Computed values

We ran GGA-PBE on WC-type NbN (P-6m2) (at 2.5 GPa) (remark: without LO-TO splitting) and found that its highest phonon wavenumber at q = 0 (without LO–TO splitting) is 530 cm-1.
We ran PET-MAD-S 1.6 (machine-learned potential) on CdZnO2 (P-4m2) (remark: without LO-TO splitting) and found that its highest phonon wavenumber at q = 0 (without LO–TO splitting) is 504 cm-1.
We ran PET-MAD-S 1.6 (machine-learned potential) on Ca3La3Sn2 (Pmmm) (-3% biaxial strain in the (001) plane) and found that its cell volume per atom is 30.7 Å^3/atom.
When rock-salt magnesium oxide (-2.4% biaxial strain in the (001) plane, other dimensions held) is calculated with rigid-ion Morse (force field), the elastic strain energy is 15.20 meV/atom and the average in-plane stress (tensile positive) is -11.48 GPa.
We ran r²SCAN on rock-salt CsCl (Fm-3m) (remark: without LO-TO splitting) and found that its highest phonon wavenumber at q = 0 (without LO–TO splitting) is 101 cm-1. In the lab, CsCl (Pm-3m) shows a highest zone-centre phonon of 101 cm⁻¹ (film, far-infrared transmission).
We ran EAM (force field) on TiW (Pm-3m) (-1% biaxial strain in the (001) plane) (remark: without LO-TO splitting) and found that its highest phonon wavenumber at q = 0 (without LO–TO splitting) is 260 cm-1.
We ran HSE on cubic SrVO3 (Pm-3m) (remark: doubtful) and found that its maximum spin magnetic moment on a single atom is 1.065 Bohr magnetons.
We ran GGA-PBEsol on Ba2ZrTiO6 (Fm-3m) (+2% biaxial strain in the (001) plane, other dimensions held) and found that its average distance from each atom to its closest neighbor is 2.191 angstrom, its shortest center-to-vertex distance in the Zr coordination polyhedron is 2.100 angstrom and its longest Zr bond length in the first coordination shell is 2.132 angstrom.